Simulation summary

| Formula | Space group | System | Method | Result | measured |
|---|---|---|---|---|---|
| InAlPAs | R3m, No. 160 | - | r2SCAN | lattice constant a 4.090 Å; c lattice constant 40.18 Å; volumetric mass density 4.239 g/cm3; nearest-neighbor distance averaged over all atoms 2.452 Å | - |
| Ta3Mo5 | Imm2, No. 44 | at 2 GPa | r2SCAN | lattice constant a 3.192 Å; b-axis length 4.506 Å; c lattice constant 18.09 Å; volumetric mass density 13.05 g/cm3; nearest-neighbor distance averaged over all atoms 2.728 Å; shortest center-to-vertex distance in the Ta coordination polyhedron 2.713 Å | - |
| BaCaPt | P4/nmm | - | PBEsol | lattice constant a 4.745 Å; c lattice constant 7.971 Å; volumetric mass density 6.893 g/cm3; nearest-neighbor distance averaged over all atoms 3.068 Å | - |
| Pb2Zn2SeTe3 | P-4m2, No. 115 | at 3 GPa | r2SCAN | lattice constant a 4.223 Å; c lattice constant 14.38 Å; volumetric mass density 6.518 g/cm3; nearest-neighbor distance averaged over all atoms 2.716 Å; shortest center-to-vertex distance in the Te coordination polyhedron 2.596 Å; longest Te bond length in the first coordination shell 3.043 Å | - |
| CsUTiTe5 | Pmma, No. 51 | +2.4% biaxial strain in the (001) plane | PBEsol | lattice constant a 6.212 Å; b-axis length 8.556 Å; c lattice constant 9.969 Å; volumetric mass density 6.623 g/cm3; nearest-neighbor distance averaged over all atoms 3.029 Å; shortest center-to-vertex distance in the Ti coordination polyhedron 2.772 Å | CsUTiTe5 (Pmma): a = 6.13, b = 8.24, c = 10.363 Å (single crystal, 113 K, single-crystal X-ray diffraction, on the paper's own axes) |
| Hg2RhAl3 | R-3m, No. 166 | at 10 GPa | r2SCAN | lattice constant a 5.405 Å; c lattice constant 11.45 Å; volumetric mass density 10.06 g/cm3; nearest-neighbor distance averaged over all atoms 2.587 Å; average nearest-neighbor distance at the 16-coordinate Hg site 3.064 Å | - |
| C20H16Br4FeS8Se8 | P-1, No. 2 | -0.5% uniaxial strain along [010] | rVV10 | lattice constant a 6.634 Å; b-axis length 8.081 Å; c lattice constant 33.30 Å; volumetric mass density 2.838 g/cm3; nearest-neighbor distance averaged over all atoms 1.474 Å; shortest center-to-vertex distance in the H coordination polyhedron 1.091 Å | - |
| A15 Cr3Ir | - | - | r2SCAN | lattice constant a 4.605 Å; volumetric mass density 11.84 g/cm3; nearest-neighbor distance averaged over all atoms 2.371 Å; shortest center-to-vertex distance in the Ir coordination polyhedron 2.574 Å; longest Ir bond length in the first coordination shell 2.574 Å | a = 4.685 Å (experimental value quoted from ICSD 102780) |
| Li2NbVSe4 | P-6m2, No. 187 | - | PBEsol | lattice constant a 3.426 Å; c lattice constant 13.40 Å; volumetric mass density 5.774 g/cm3; nearest-neighbor distance averaged over all atoms 2.566 Å | - |
| SrHOCl | P63mc, No. 186 | +0.75% biaxial strain in the (11-20) plane | HSE06 | lattice constant a 4.178 Å; c lattice constant 10.11 Å; volumetric mass density 3.065 g/cm3; nearest-neighbor distance averaged over all atoms 1.821 Å; shortest center-to-vertex distance in the H coordination polyhedron 0.966 Å; longest H bond length in the first coordination shell 0.966 Å | - |
| C6H10Br2HgN2S4 | P-1, No. 2 | at 1.5 GPa | HSE06+D3 | lattice constant a 7.368 Å; b-axis length 8.741 Å; c lattice constant 10.66 Å; volumetric mass density 3.070 g/cm3; nearest-neighbor distance averaged over all atoms 1.344 Å; shortest center-to-vertex distance in the H coordination polyhedron 1.022 Å | C6H10Br2HgN2S4 (P-1): a = 7.623, b = 8.951, c = 10.914 Å (293 K, X-ray diffraction, on the paper's own axes) |
| Rh3NiGa2 | P-3m1, No. 164 | - | r2SCAN | lattice constant a 4.208 Å; c lattice constant 5.156 Å; volumetric mass density 10.64 g/cm3; nearest-neighbor distance averaged over all atoms 2.543 Å | - |
| Mg3Al2P4 | C2/c, No. 15 | at 6 GPa | HSE06 | lattice constant a 11.67 Å; b-axis length 8.569 Å; c lattice constant 6.515 Å; volumetric mass density 2.556 g/cm3; nearest-neighbor distance averaged over all atoms 2.393 Å; shortest center-to-vertex distance in the Al coordination polyhedron 2.299 Å | - |
| W3Ti2Si2C7 | R3m | -2% uniaxial strain along [0001] | r2SCAN | lattice constant a 3.220 Å; c lattice constant 56.84 Å; volumetric mass density 7.686 g/cm3; nearest-neighbor distance averaged over all atoms 1.961 Å; shortest center-to-vertex distance in the Ti coordination polyhedron 1.970 Å; longest Ti bond length in the first coordination shell 2.122 Å | - |
| Au2ZnSiSe4 | Pmn21, No. 31 | -3% uniaxial strain along [001] | r2SCAN | lattice constant a 7.851 Å; b-axis length 7.556 Å; c lattice constant 6.533 Å; volumetric mass density 6.883 g/cm3; nearest-neighbor distance averaged over all atoms 2.358 Å; shortest center-to-vertex distance in the Zn coordination polyhedron 2.438 Å | - |
| ordered Sn0.25Si0.75O2 | C2, No. 5 | - | PBEsol | lattice constant a 7.219 Å; b-axis length 7.181 Å; c lattice constant 7.238 Å; volumetric mass density 2.929 g/cm3; nearest-neighbor distance averaged over all atoms 1.651 Å; conventional unit-cell parameter β 90.40 degrees | - |